Compound & Space group & System & Functional & Remark & Result & expt. \\
\hline
LiCoPO4 & C2/c & neutral O vacancy (3-fold site), 42-atom cell & PBEsol0 & - & calculated width of the largest electronic gap close to EF 4.440 eV; calculated HOMO-LUMO energy gap ΔEHL 4.440 eV; total spin magnetic moment of the cell 18 Bohr magnetons; largest atomic spin magnetic moment 2.707 Bohr magnetons & undoped LiCoPO4 (Pnma): optical gap 4.6 eV (powder, main absorption edge in diffuse reflectance) \\
NiPtO3 & R-3, No. 148 & fluorine dopant on an oxygen site (FO), 1 of 24 replaced & HSE06 & not the ground state & largest atomic spin magnetic moment 1.728 Bohr magnetons & - \\
AmOCl & P4/nmm, No. 129 & (101) surface, 10.2 Å thick layer & PBEsol & - & largest atomic spin magnetic moment 5.323 Bohr magnetons & - \\
SrScCuTe3 & P21/m, No. 11 & - & HSEsol & - & calculated band gap 0.9 eV & - \\
HfZrS2Se2 & P3m1, No. 156 & chlorine dopant on a sulfur site (ClS) (site 3 of 4), 1 of 12 replaced & mBEEF & doubtful: the moment doesn't fit the electron count, so bands are partly filled on this k-mesh & total spin magnetic moment of the cell 0.625 Bohr magnetons; largest atomic spin magnetic moment 0.148 Bohr magnetons & - \\
Sr8AsP5 & I-4 & Ca substituting for Sr (site 1 of 2), 6.25% Ca & r2SCAN & - & lattice parameter a 9.276 Å; c 9.247 Å; average nearest-neighbor distance at the 9-coordinate dopant site 3.322 Å; ΔV_atom/V_atom -0.946 % & - \\
Hf4ZrRh & P4/mmm, No. 123 & - & r2SCAN & - & density of states N(E) averaged over approximately EF ± 0.4 eV 1.006 states/eV per atom & - \\
Sn5Ge7 & P3m1 & Ga substituting for Ge (site 1 of 7), 1 in 21 & PET-OMAD-S (machine-learned potential) & - & substitution energy E_sub 0.0 eV & - \\
Ba2CaPd3Bi4 & P-4m2, No. 115 & neutral palladium monovacancy (VPd) (5-fold site), 30-atom supercell & OFR2 & - & density of states N(E) averaged over approximately EF ± 0.4 eV 0.511 states/eV per atom & - \\
W6Fe7 mu phase & - & (10-11) surface, 4.0 Å thick layer & PET-OMat-S (machine-learned potential) & - & surface energy per unit area 3.3 J m⁻² & - \\
In6Ga2As5Sb3 & Pm, No. 6 & tellurium dopant on an antimony site (TeSb) (next to 1 Ga and 3 In), 1 of 6 replaced & r2SCAN+SOC & doubtful: it includes the strain energy of another functional's geometry & substitution energy E_sub 0.0 eV & - \\
SnTe2 & P-3m1, No. 164 & - & MS-PBEl & - & calculated band gap 0.0 eV & - \\
FeCoSi & P-62m, No. 189 & - & PET-OMat-S (machine-learned potential) & - & elastic stiffness constant C44 115.8 GPa; VRH Poisson's ratio 0.272; vL (polycrystal) 6.659 km/s; polycrystalline transverse sound velocity 3.730 km/s; θD from the mean sound velocity 547.9 K & - \\
Sc4AgCu2Ga & R-3m & (10-10) surface, 5.4 Å film & PBEsol & - & work function 3.6 eV & - \\
YInSe3 & P21/m, No. 11 & (100) surface, 7.0 Å thick layer & r2SCAN & - & E_vac − E_CBM 3.7 eV & - \\
GaAl2N3 & I-4m2, No. 119 & - & LDA & doubtful: it includes the strain energy of another functional's geometry & E_f -1.3 eV/atom & - \\